compound; space group; system; theory; remark; result; measured
VW; Cmmm; -; HSE06; -; "near-Fermi-level density of states (DOS, window half-width ≈ 0.2 eV) 0.748 states/eV per atom; average v_F 5.882 10⁵ m/s"; -
(101) Ti6CSb2 surface; Fm-3m; 9.6 Å film; PBEsol; -; near-Fermi-level density of states (DOS, window half-width ≈ 0.2 eV) 1.180 states/eV per atom; -
NdPt; Cmcm; -; PBEsol; -; "near-Fermi-level density of states (DOS, window half-width ≈ 0.2 eV) 2.623 states/eV per atom; average v_F 1.175 10⁵ m/s; DOS spin polarization near E_F 81.11 %; maximum local spin moment 3.231 μB"; ordered moment = 2.34 μB (polycrystal, for Nd, 4.2 K, neutron diffraction)
Mn2FeGe; F-43m; -; WC; doubtful; "near-Fermi-level density of states (DOS, window half-width ≈ 0.2 eV) 0.394 states/eV per atom; average v_F 1.969 10⁵ m/s; DOS spin polarization near E_F 74.65 %; maximum local spin moment 2.401 μB"; -
Ti2Co3Al; Cmmm; -; r²SCAN+rVV10; -; "near-Fermi-level density of states (DOS, window half-width ≈ 0.2 eV) 0.326 states/eV per atom; DOS spin polarization near E_F 93.34 %; maximum local spin moment 1.161 μB"; -
MgYPdAg; F-43m; -; r2SCAN; -; "near-Fermi-level density of states (DOS, window half-width ≈ 0.2 eV) 0.622 states/eV per atom; average v_F 6.222 10⁵ m/s"; -
YScPd2; P4/mmm; -; r2SCAN; -; "near-Fermi-level density of states (DOS, window half-width ≈ 0.2 eV) 0.600 states/eV per atom; average v_F 6.216 10⁵ m/s"; -
Sc4Pd2Ag; R-3m; (0001) surface, 22.2 Å film; r2SCAN; -; near-Fermi-level density of states (DOS, window half-width ≈ 0.2 eV) 0.842 states/eV per atom; -